First-principles data

Au3VSe4 (space group P-43m), +1.5% biaxial strain in the (110) plane
functional: r²SCAN+rVV10
calculated lowest direct bandgap: 0.876 eV

CuAu-ordered CuAlSe2, +0.8% uniaxial strain along [110]
functional: GW (G₀W₀@HSE06)
calculated lowest direct bandgap: 2.330 eV
experimental value: unstrained CuAlSe2 (I-42d): band gap = 2.74 eV (single crystal, 77 K, photoreflectance A exciton)

NaBaLaWO6 (space group No. 216)
functional: DD-PBE0
calculated lowest direct bandgap: 4.371 eV

ordered In0.5Ga0.5N (space group No. 166)
functional: DFT-PBEsol
calculated lowest direct bandgap: 0.623 eV
experimental value: In0.5Ga0.5N (alloy, wurtzite, P63mc): band gap = 1.75 eV (film, 295 K, optical absorption)

AlAsSiSe (space group No. 156)
functional: DD-RSH-CAM
calculated lowest direct bandgap: 2.654 eV

CaSiTeO6 (space group No. 188), +4.5% uniaxial strain along [0001], other dimensions held
functional: DFT-HSE06
calculated lowest direct bandgap: 5.514 eV

AgCu2PSe4 (space group No. 121)
functional: DFT-HSE06
calculated lowest direct bandgap: 1.250 eV
harmonic average of the effective mass of holes over crystal directions: 0.273 m₀

Pb3Sn2SeTe4 (space group No. 107), at 6 GPa
functional: DFT-r2SCAN
remark: doubtful: the gap is so narrow that the bands may be crossed or inverted
calculated lowest direct bandgap: 0.057 eV

MgMoN2 (space group P63/mmc)
functional: RS-DDH
calculated lowest direct bandgap: 2.183 eV

La2WN4 (space group No. 70)
functional: DFT-PBEsol
calculated lowest direct bandgap: 1.522 eV

Ga5BN6 (space group P3m1)
functional: DFT-HSE06
calculated lowest direct bandgap: 3.320 eV
harmonic average of the effective mass of holes over crystal directions: 0.521 m₀

KRbCdSnCl6 (space group No. 146)
functional: DFT-r2SCAN
calculated lowest direct bandgap: 3.112 eV

Cd2SnO4 (space group Pbam)
functional: DFT (LDA)
calculated lowest direct bandgap: 0.472 eV

Y2C3N6 (space group No. 12)
functional: B3PW91
calculated lowest direct bandgap: 4.171 eV

LiLa2AuO2Se2 (space group P-4m2)
functional: HISS+SOC
calculated lowest direct bandgap: 2.444 eV

BiGaO3 (space group No. 8), -1% biaxial strain in the (001) plane
functional: DFT-HSE06
calculated lowest direct bandgap: 4.106 eV
strain energy: 2.004 meV per atom
half-trace of the in-plane stress tensor (compression negative): -2.287 GPa